In the lab, Ni2SiO4 (Fd-3m) shows a highest zone-centre phonon of 849 cm⁻¹ (spinel, Raman). According to r2SCAN+U, Ni2SiO4 [Fd-3m, no. 227] (remark: without LO-TO splitting) has a top zone-centre optical mode of 838 cm-1. According to DFT-r2SCAN, La2InO2 [I4/mmm, no. 139] has a heat of formation of -2.7 eV atom⁻¹. At the r2SCAN+D4 level, Hf2TeO6 [P21/c, no. 14] shows a net magnetic moment μ of 0.0 μB per atom. At the r2SCAN+rVV10 level, Li3Ti8Co8NiSn3Sb5 [R3m] shows a heat of formation of -0.5 eV atom⁻¹. According to DFT-r2SCAN, Sc2Ti2O7 [Fd-3m, no. 227] has a net magnetic moment μ of 0.0 μB per atom. According to DFT-r2SCAN, SrAl2GeO6 [P312, no. 149] has a net magnetic moment μ of 0.0 μB per atom. According to DFT-r2SCAN, Sc2Os3Al [P63/mmc] has a calculated bandgap energy of 0.0 eV. According to DFT-r2SCAN, SnGe2O6 [P42/mnm] (temperature: 300) has a r2SCAN BTE lattice thermal conductivity along c at 300 K of 27.86 W/m·K. According to DFT-r2SCAN, the (111) surface of Hf3TaNi2 [Fd-3m] (no spin) has a surface energy of 2.2 J m⁻². At the DFT-PBEsol level, a (2 1 3)-oriented surface of MgCu2Si2 [I4/mmm, no. 139] shows an E_vac − EF of 4.4 eV. At the r2SCAN+rVV10 level, Pt2HfS6 [P-31m] shows a heat of formation of -0.8 eV atom⁻¹. According to DFT-r2SCAN, a (0 1 0)-oriented surface of NaPd3H4 [Pbam, no. 55] has a surface energy of 0.6 J m⁻². At the strained cells' levels (r2SCAN, without spin-orbit coupling) level, Mg4Sb2Te [R-3m, no. 166] (temperature: 300, bands: hse06, carriers: electrons, doping: 19) shows an electron deformation potential of 1.7 eV. At the DFT-PBEsol level, Pt4ZnSi3 [R3] shows a volume per atom of 14 A^3/atom. At the r2SCAN+rVV10 level, KTl3Te2SeS [P21] shows a heat of formation of -0.5 eV atom⁻¹. At the DFT-r2SCAN level, a (1 1 0)-oriented surface of Bi3NbO7 [P-1, no. 2] shows a surface energy of 0.4 J m⁻². At the perturbation theory (r2SCAN+U) level, Cu3BO3 [R-3c, no. 167] (temperature: 600, bands: hse06, carriers: holes, doping: 19) shows an AMSET input high-frequency relative permittivity of 4.8. At the r2SCAN+rVV10 level, KNa3Mg2Si2S8 [P422] shows a volume per atom of 21 A^3/atom. According to r2SCAN+rVV10, GaSiSe [R-3m, no. 166] (temperature: 300) has a r2SCAN BTE lattice thermal conductivity along c at 300 K of 2.06 W/m·K. According to r2SCAN+rVV10, PbS2 [P-3m1, no. 164] has a shear modulus G of 15 GPa and an elastic modulus of 39 GPa. According to DFT-r2SCAN, hexagonal WSi2 has a net magnetic moment μ of 0.0 μB per atom. According to r2SCAN+rVV10, As2SeS2 [Pmn21, no. 31] has a heat of formation of -0.1 eV atom⁻¹. At the r2SCAN+U level, GeV2O6 [C2/m, no. 12] shows a shear modulus G of 91 GPa and an elastic modulus of 235 GPa. According to DFT-r2SCAN, NaTiWCo2As3 [P3m1, no. 156] (temperature: 300) has a highest principal lattice thermal conductivity (LTC) at 300 K from an r2SCAN phonon BTE calculation of 10.85 W/m·K, an average lattice thermal conductivity κL at 300 K without isotope scattering (Boltzmann transport equation, r2SCAN) of 7.69 W/m·K, a four-phonon scattering fraction for heat-carrying modes at 300 K from the Boltzmann transport equation with r2SCAN of 6.6 %, a κ-weighted median phonon MFP (r2SCAN, BTE, 300 K) of 34.3 nm, a κph,a (300 K, r2SCAN BTE) of 10.85 W/m·K and a b-axis lattice thermal conductivity at 300 K from the Boltzmann transport equation with r2SCAN of 10.85 W/m·K.